[SevenNet-0 (machine-learned potential)] Ag7Al (space group Fmmm) (remark: without LO-TO splitting): highest Γ-point phonon frequency = 193 cm⁻¹
[MVS] CsHgTlCl₆ (space group P312, No. 149), uniaxial strain ∥ [112̄0]: +3%, transverse dimensions constant: electron effective mass m* = 1.10 m_0
[r2SCAN] NbHf₂TaSi₄ (space group Pmmm, No. 47): mass density = 9.367 g cm⁻³, avg. NN distance rNN = 2.631 Å, lattice parameter along the a axis = 3.700 Å, cell parameter along the b axis = 4.697 Å, length of lattice vector c = 7.579 Å, average of the 4 shortest interatomic distances from the Nb site = 2.616 Å
[vdW-DF2] VPtSe₃Te (space group Pm, No. 6): density of states within about 0.2 eV of the Fermi energy = 0.209 states/eV per atom, spin polarisation of the electronic states near the Fermi level = 37.20 %, largest on-site spin moment = 1.230 Bohr magnetons
[SevenNet-0 (machine-learned potential)] NiAuIn (space group Imma, No. 74), [010] axis strained uniaxially by +0.8% (remark: doubtful: it relaxed to a cell whose proportions differ from the given one's by over 8%): strain energy per atom = 0.210 meV atom⁻¹, uniaxial stress (+ tensile, − compressive) = 0.457 GPa
[PBEsol] Tl₃Bi₃Te₅Se (space group Cm, No. 8): ΔEf = -0.27 eV per atom
[HSE06] Pb₃CdS₂Se₂ (space group R3m, No. 160), (112̄0) plane strained biaxially by -0.75%: volume = 26.0 Å³ per atom
[EAM (force field)] Ti2WAl2 (space group C2/m) (remark: doubtful: it relaxed to a cell whose proportions differ from the given one's by over 8%): B0 = 88 GPa
[GAM] Ga2Al2NAs3 (space group P-4m2), +1.5% biaxial strain in the (001) plane: threshold energy for strong absorption (10 per micrometer) = 1.619 eV, reflectivity R(λ = 589 nm) = 30.88 %, n at 589 nm = 3.319, optical extinction coefficient at a wavelength of 589 nm = 0.744, n at 193 nm = 1.377, optical extinction coefficient at a wavelength of 193 nm = 2.592
[LDA] Ti4SnSiC2 (space group P-6m2), +1% uniaxial strain along [11-20]: calculated E_gap = 0.00 eV
[PBEsol] Ru5Cu2Ni (space group R-3m): volume = 12.7 Å³ per atom
[r2SCAN] rutile TaO2 (space group P42/mnm): density of states within about 0.2 eV of the Fermi energy = 0.356 states/eV per atom
[r2SCAN] Pt₄Fe₄Ga (space group I4/mmm, No. 139): ΔEf = -0.30 eV per atom
[PET-MAD-S 1.6 (machine-learned potential)] InGa3P3Sb (space group P3m1): minimum optical phonon frequency ω_min at the Γ point (imaginary modes negative) = 47.89 cm⁻¹
[PET-MAD-S 1.6 (machine-learned potential)] LaPdAs (space group P6̄m2, No. 187): volume = 22.5 Å³ per atom
[PBEsol] Ba2LuBiAu2Te6 (space group C2/m): harmonic mean of the directional hole effective masses = 0.352 m_0
[HSE06+D3(BJ)] C₁₂H₄Cl₄S₄ (space group P2₁/c, No. 14), under 2 GPa: volume = 13.1 Å³ per atom [lab value: C12H4Cl4S4 (P21/c) at ambient pressure: volume 14.94 Å³/atom (123 K, diffraction)]
[vdW-DF2] MoMnFeZn (space group F-43m): magnetic moment = 0.19 μ_B/atom
[PBEsol] La₂Rh₂PdSn₃ (space group Amm2, No. 38): volume = 22.9 Å³ per atom
[HSE06] AgH2OCl (space group Pmma), +2% biaxial strain in the (001) plane, other dimensions held: calculated E_gap = 2.91 eV
[r2SCAN] B20 cobalt monosilicide (space group P2₁3, No. 198), (110) plane strained biaxially by -3%: mass density = 7.119 g cm⁻³, avg. NN distance rNN = 2.251 Å, min. Co–1NN distance = 2.238 Å, maximum distance from Co to its first-shell neighbors = 2.759 Å, strain along the (110) plane normal = 2.466 % [lab value: unstrained CoSi (FeSi type, P213): density 6.506 g/cm³]
[PBEsol] IrCoRhAl₄ (space group Amm2, No. 38), (001) plane strained biaxially by -2%: density of states within about 0.2 eV of the Fermi energy = 0.399 states/eV per atom, strain energy per atom = 13.38 meV atom⁻¹, average of the two in-plane principal stresses (tension taken as positive) = -7.968 GPa
[PBEsol] HfAgSi₂ (space group P4/nmm, No. 129): B0 = 136 GPa
[MVS] Ba3Zn4Ge2 (space group C2/m): density of states within about 0.2 eV of the Fermi energy = 0.551 states/eV per atom